Calculated properties

In experiments on NbKO3 (Pm), a = 4.046 Å (nanostructure, 298 K, diffraction, on the paper's own axes). According to DFT (r2SCAN), NbKO₃ (Pm) has a lattice constant a of 4.049 Å, a lattice constant b of 3.967 Å and a lattice constant c of 4.051 Å.
According to hybrid DFT (HSE06), a nanosheet of InSbTe₂ (P2₁/m) (1L) has a calculated band gap of 0.00 eV.
At the hybrid DFT (HSE06) level, VTaO₅ (Pnma) shows a calculated widest gap near the Fermi level of 3.529 eV and a calculated gap between filled and empty levels of 3.529 eV.
According to PBEsol+DMFT, CrLaCl₆ (Fm3̄m) has a largest lasting moment of a d shell in the paramagnet of 3.028 μB and a largest instantaneous moment of a d shell of 3.186 μB.